Simulation summary

[PBEsol] Ni8In3Bi (P-6m2), at 3 GPa: D(E) averaged from about 0.4 eV below to about 0.4 eV above EF = 0.737 states/eV per atom
[PBE] Bi5SbS9, ultrathin sheet, biaxial in-plane strain ε = +3%: mean nearest-neighbour distance = 2.758 Å, z_max − z_min of the atomic positions = 6.397 Å, min. Sb–1NN distance = 2.578 Å, longest center-to-vertex distance in the Sb coordination polyhedron = 2.578 Å
[PBE] NbCo2NiSi2 (Pmn21): density ρ = 7.259 g cm⁻³, mean nearest-neighbour distance = 2.351 Å, unit-cell edge length a = 3.653 Å, length of lattice vector b = 5.858 Å, cell length c = 6.962 Å, mean distance between the niobium site and the 12 closest atoms = 2.713 Å
[PET-OMAD-S (machine-learned potential)] B4Sb3P (P-43m) (remark: without LO-TO splitting): highest phonon wavenumber at q = 0 (without LO–TO splitting) = 662 1/cm
[r2SCAN] CoAgGe2 (Pmn2_1): atomic volume = 16.4 A^3/atom
[PBEsol] Co2NiRuSi8 (Pmm2): D(E) averaged from about 0.4 eV below to about 0.4 eV above EF = 0.369 states/eV per atom
[PET-MAD-S 1.6 (machine-learned potential)] Nb5MoC3B3 (P3m1), at 7.5 GPa: atomic volume = 11.3 A^3/atom
[HSE06] Sn2GeSi (C2/m): calculated lowest direct bandgap = 0.152 eV
[HSE06@PBE] thortveitite-type Ca2As2O7 (C2/m): calculated bandgap energy = 5.42 eV
[rSCAN] Sr4SiIBr3 (P-43m): me* = 0.18 m0
[PBE] Li2TaNbO6 (R3), at 7.5 GPa: harmonic average of the effective mass of holes over crystal directions = 1.684 m0
[r2SCAN] ZnInAlO4 (Imma): bulk modulus K = 175 GPa
[PBEsol] B2 IrAl (Pm-3m) (remark: without LO-TO splitting): highest phonon wavenumber at q = 0 (without LO–TO splitting) = 298 1/cm
[PBEsol] ZrTi2MoN4 (R3m), +3.6% (10-10) biaxial strain: εzz (z normal to the (10-10) plane) = -3.018 %
[PET-OMAD-S (machine-learned potential)] MgHfAs2 (R-3m): G_Hill = 41.05 GPa, Young's modulus E in the Hill approximation = 104.9 GPa, elastic tensor component C11 = 140.3 GPa, elastic tensor component C12 = 41.10 GPa, elastic tensor component C13 = 55.37 GPa, elastic tensor component C33 = 121.5 GPa
[rev-vdW-DF2] SiZrSnS6 (P3m1): formation energy = -0.56 eV/atom
[PBE] GaBAsSb (R3m): atomic volume = 20.4 A^3/atom
[PBE+D3(BJ)] LiInBr2I2 (P2/m), -1% (100) biaxial strain: longest center-to-vertex distance in the I coordination polyhedron = 2.943 Å, εzz (z normal to the (100) plane) = 0.528 %
[PBE] In3PAs2 (P3m1): calculated bandgap energy = 0.00 eV; vs lab value: In3PAs2 (alloy, F-43m): band gap 0.7 eV (0 K, transmission edge and photoluminescence)
[PET-OMat-S (machine-learned potential)] InGa3N3As (P3m1) (remark: without LO-TO splitting): highest phonon wavenumber at q = 0 (without LO–TO splitting) = 584 1/cm
[PBEsol] FeNiSn2 (P6/mmm): D(E) averaged from about 0.4 eV below to about 0.4 eV above EF = 0.744 states/eV per atom, spin polarization near the Fermi level = -20.50 %, highest spin moment of any atom = 1.784 μB
[rigid-ion Morse (force field)] Sr2TiSnO6 (I4/m), uniaxial [001] strain of +1.6% (remark: doubtful): E_strained − E_unstrained = 1.880 meV/atom, uniaxial stress σ (positive in tension) = 2.861 GPa
[PBE+U] Eu3MnCoC6 (P6_3/m): formation energy = 0.07 eV/atom
[PET-OMat-S (machine-learned potential)] Cs2RbInF6 (Fm-3m), uniaxial [111] strain of -3%: atomic volume = 22.2 A^3/atom
[HSE06@PBE] Si3GeO8 (C2): calculated bandgap energy = 6.74 eV
[LDA] ScSbSeTe2 (R3m) (remark: doubtful): D(E) averaged from about 0.2 eV below to about 0.2 eV above EF = 0.020 states/eV per atom
[PBE] SnSiC2 (P-4m2), +0.8% (001) biaxial strain: lowest Γ-point phonon frequency excluding acoustic modes (imaginary reported as negative) = 231.4 1/cm, relative permittivity εr (electronic contribution, averaged over directions) = 8.639, orientationally averaged refractive index in the long-wavelength limit = 2.939
[PBE] Ti3Co3Si2Ge (P-6), +2% (0001) biaxial strain: net magnetic moment μ = 0.15 μB per atom
[PBE] CoNiAs2 (P-3m1) (remark: without LO-TO splitting): highest phonon wavenumber at q = 0 (without LO–TO splitting) = 286 1/cm
[PBE+D3(BJ)] Al2SeS (P-3m1), in the Ga2SeS lattice: static dielectric constant κ = 8.4
[PBEsol] In4AsSb3 (P-43m): atomic volume = 33.0 A^3/atom
[GFN1-xTB (tight binding)] 10H-carborundum (P3m1), uniaxial [1-100] strain of +1.2%: me* = 0.61 m0; vs lab value: unstrained SiC (α, P63mc): electron mass 0.6 m_e (averaged effective mass)